Calculated properties

crystal	symmetry	system	functional	remark	result	expt.
W2ZrN3	#36	-	r²SCAN	-	DOS near EF (about ±0.4 eV) 0.266 states/eV per atom	-
PbSn3Te4	#221	-	PBE	-	a 6.457 Å	-
Hf4N3	#139	point defect V_N⁰ (site 1 of 2), Hf-rich case, periodic cell with 35 atoms	vdW-DF-cx	doubtful: it includes the strain energy of another functional's geometry	defect formation enthalpy ΔHf -0.20 eV	-
PbLi4Se2I2	#123	point defect Br_I (8-fold site), sublattice concentration 1/8	PBE	-	a 4.703 Å; lattice constant c 11.37 Å; average distance from the dopant site to its 8 nearest neighbors 2.949 Å; change in cell volume per atom -1.271 %	-
SnPb2Ge3Se6	-	sheet	PBE	-	E_f -0.31 eV per atom	-
SnPb2S2Te	#156	-	PET-MAD-S 1.6 (machine-learned potential)	-	min. optical phonon freq. at Γ (imag. as negative) 29.20 cm-1	-
zinc blende GaP	-	(110) facet, 5.8 Å thick film	PBEsol	-	mean NN distance 2.337 Å; film thickness (nucleus to nucleus) 4.271 Å; shortest interatomic distance 2.321 Å	-
ordered In0.5Al0.5N	#8	point defect O_N (site 4 of 6), sublattice concentration 1/18	PBEsol	-	ΔE_sub -1.73 eV	-
InAgS2	#33	(010) facet, 16.3 Å thick film	r²SCAN	-	mean NN distance 2.470 Å; film thickness (nucleus to nucleus) 15.37 Å; shortest interatomic distance 2.349 Å	-
MoLaKO4	#129	-	r²SCAN	-	DOS near EF (about ±0.4 eV) 0.362 states/eV per atom; spin polarization P close to the Fermi level 72.99 %; maximum site-projected spin moment 0.599 μ_B	-
Nb2TaTiN4	#156	-	r²SCAN	-	DOS near EF (about ±0.4 eV) 0.292 states/eV per atom	-
alpha-PbO	#129	isolated sheet, 3-layer stack	rev-vdW-DF2	-	ionization potential (IP) 4.42 eV	-
VN	#194	point defect O_N, O doping level: 5.56%	PBEsol	-	DOS near EF (about ±0.4 eV) 0.378 states/eV per atom	-
ordered Zr0.5Ti0.5O2	#31	(100) facet, 5.8 Å thick film	HSE06	-	calculated energy gap 5.74 eV	bulk Zr0.5Ti0.5O2 (alloy, Pbcn): band gap = 3.65 eV (diffuse reflectance at room temperature)
CuNaSe	#129	(100) facet, 6.0 Å thick film	r²SCAN	-	calculated lowest direct band-gap energy E_dir 0.689 eV	-
WMoS4	Pmma	sheet, 4 layers	PBE0@PBE	-	calculated lowest direct band-gap energy E_dir 2.753 eV	bulk WMoS4 (alloy, P63/mmc): smallest direct gap = 1.92 eV (80 K, reflectance)